First-principles data

| formula | symmetry | case | observed | method | remark | cell volume per atom [Å³ per atom] |
|---|---|---|---|---|---|---|
| Bi5Sc10Sb3Te2 | Amm2 | - | - | r2SCAN | - | 26.4 |
| Cu3NiCo | Cm | - | - | EAM (force field) | - | 11.5 |
| GaCuSiSe4 | Ama2 | - | - | PBEsol | - | 22.6 |
| PbIr | Cmcm | - | PbIr (P63/mmc): volume 19.21 Å³/atom (diffraction) | HSE06 | - | 20.7 |
| SnAl3IrY3Ge | P-6 | - | - | PBEsol | - | 20.2 |
| Be4CsAs3 | P4/mmm | -3% [001] uniaxial strain | - | HSE06 | - | 18.3 |
| URh2Si2 | I4/mmm | - | volume 16.10 Å³/atom (diffraction) | HSE06 | - | 16.2 |
| Ta2LuYN4O2 | Fmm2 | - | - | r2SCAN | - | 12.2 |
| SO3 | P2_1/c | - | volume 13.78 Å³/atom (diffraction) | PET-OMat-S+D3(BJ) (machine-learned potential) | - | 13.5 |
| Cd2Zn4Mn | I4/mmm | - | - | HSE06 | not the ground state | 18.8 |
| ordered C2Se0.5S2.5 | Pc | at a pressure of 2 GPa | - | rVV10 | - | 17.7 |
| Ta5Co4Mo | P4/mmm | - | - | r2SCAN | - | 14.5 |
| NbAlO4 | P2/c | - | - | MACE-MPA-0 (machine-learned potential) | - | 10.5 |
| CuPdCo4 | P-6 | - | - | PET-OMat-S (machine-learned potential) | - | 11.8 |
| HfPtTe4 | C2/m | - | - | vdW-DF-cx | - | 27.8 |
| A15 Fe | - | - | Fe (Im-3m): volume 11.70 Å³/atom (8 K, diffraction) | r2SCAN | - | 12.0 |
| Sn3Hf2Te10 | P-3m1 | - | - | r2SCAN+D3(BJ) | - | 32.1 |
| Al3Ta | Fm-3m | - | Al3Ta (I4/mmm): volume 15.75 Å³/atom (293 K, diffraction) | r2SCAN | - | 16.1 |
| Cu2CoGeSe4 | I-42m | - | - | SOGGA | not the ground state | 20.3 |
| Ti2TaC2 | P6_3/mmc | - | - | PBEsol | - | 12.5 |
| Pd2Pt2Co | I4/mmm | - | - | PBEsol | - | 14.0 |
| Y2GeCl2 | R-3m | - | - | vdW-DF-C09 | - | 25.3 |
| Sb2PTe3 | Cm | -1% [001] uniaxial strain | - | r2SCAN+D3(BJ) | - | 30.1 |
| Sn2CaTe3 | P-3m1 | (0001)-plane biaxial strain: -1% | - | HSE06 | - | 32.3 |
| AlInCdSe4 | I-4 | - | - | SevenNet-0 (machine-learned potential) | - | 29.0 |
| NaYBaTe3 | Cmcm | - | - | PBEsol | - | 32.6 |
| Pd5AgSe | P4/mmm | - | - | HSE06 | - | 16.1 |
| ZrNb2Pb3O9 | P-3m1 | - | - | PBEsol | - | 13.5 |
| 1T-NbS2 | P-3m1 | - | - | r2SCAN+rVV10+SOC | - | 19.5 |
| Cu4RbFr3 | Pmmm | - | - | HSE06 | - | 43.6 |
| Ta6MoW4Ni | Imm2 | - | - | MACE-MPA-0 (machine-learned potential) | - | 16.7 |
| L12 Ni3Pt | - | (111)-plane biaxial strain: +2% | - | MACE-MPA-0 (machine-learned potential) | - | 12.5 |